Computed values

HSE06 gives MgZrN₂ in #141 a HSE06 Fermi surface complexity factor for electrons of 1.5, a HSE06 electron effective mass along the lightest direction of 0.20 m0, a me* (HSE06, heaviest direction) of 1.39 m0, a min[E_CB2(k) − E_CB1(k)] for k near the CBM (HSE06) of 2.04 eV, an assured HSE06 conduction-band complexity factor of 1.5 and an assured conduction-band density of states effective mass at the HSE06 level of 0.38 m0.
the study of adsorption in HSE06 (starting from r2SCAN's structures) predicts that the ZrTi₂Ge(0 1 0) surface in #63 has an E_ads(H) from HSE06 of -0.545 eV.
PBEsol predicts that Pr₃Ni₆Si₂ in #229 has a K0 of 114 GPa.
r2SCAN+rVV10 predicts that the CuIn₂AsTe₂(1 0 0) surface in #119 has a H₂O adsorption energy with the functional used in this calculation of -1.06 eV.
r2SCAN+rVV10 gives HfPd₅ in #65 a net magnetization of 0.00 μB per atom.
r2SCANh predicts that Zr4Mo7SeO32 in P1 has a net magnetization of 0.00 μB per atom.
r²SCAN gives Sn₁₁OsO₂₄ in #47 an E_form of -1.79 eV/atom.
HSE06 gives Cu5GeO4 in P21/c a calculated Eg (direct) of 1.72 eV, a calculated energy gap including spin-orbit interaction of 1.57 eV, a D_calc of 6.18 g/cc and an energy relative to competing phases of 168 meV/atom.
r²SCAN predicts that the CePa₂O₇(011̄2) surface in #166 has a surface energy of 0.83 J m-2.
r²SCAN predicts that the GaZr₆N₃(2 0 1̄) surface in #11 has a vacuum work function of 4.04 eV.
r²SCAN gives the CuHg₂AlTe₄(1 1 0) surface in #31 (alternative slab cut) a surface energy of 0.24 J m-2.
r2SCAN+rVV10 predicts that the Cu₂ZnSiTe₂Se₂(0 1 0) surface in #42 has a surface energy of 0.64 J m-2.
r2SCAN+rVV10 predicts that AgGaTe₂ in #115 has a modulus of rigidity (G) of 16 GPa and an E-modulus of 44 GPa.
r2SCAN+rVV10 predicts that Rh₇MoSe₃₆Cl₂₄ in #1 has an E_form of -0.48 eV/atom.
r²SCAN gives GdCo4B4 in P42/nmc a largest atomic magnetic moment of 6.96 μB, a saturation magnetisation μ_0M_s of 1.28 T, a Fermi-level spin polarization magnitude of 63 % and a FM stabilisation energy against the most favourable competing order of 11 meV per magnetic atom.
In the lab, MgPt3 (P4/mmm) shows a volume of 14.00 Å³/atom (diffraction). PBEsol gives Cu3Au-type MgPt₃ a volume per atom of 14.9 A^3/atom.
r²SCAN predicts that rosiaite (PbSb₂O₆) has a K0 of 106 GPa.
HSE06 gives Pt15Sc16RhO56 in R-3m a calculated band-gap energy of 1.73 eV.
r2SCAN+rVV10 predicts that ZnBeGe₂N₄ in #7 has a D_calc of 5.62 g/cc, an energy relative to competing phases of 21 meV/atom and a cohesive energy (E_coh) of 4.70 eV/atom.
r²SCAN predicts that Na₁₆Pt₇ZrH₁₆F₆₄ in #12 has a D_calc of 4.25 g/cc, an energy relative to competing phases of 3 meV/atom and a cohesive energy (E_coh) of 3.73 eV/atom.
a fit to the RPA's screening (on r2SCAN's bands) predicts that K₂BiCl₅ in #62 has a range-separation parameter μ of 1.24 Å⁻¹.
r²SCAN gives V_Se⁰ in K₂Sn₂Se₅ in #15 (Se-rich chemical potentials) an energy of formation of 1.09 eV.
r²SCAN gives LiZr2N3 in Immm a net magnetization of 0.00 μB per atom.
r2SCAN+rVV10 predicts that the arsenopyrite-type RuSbS(1 0 0) surface has a surface energy of 1.53 J m-2.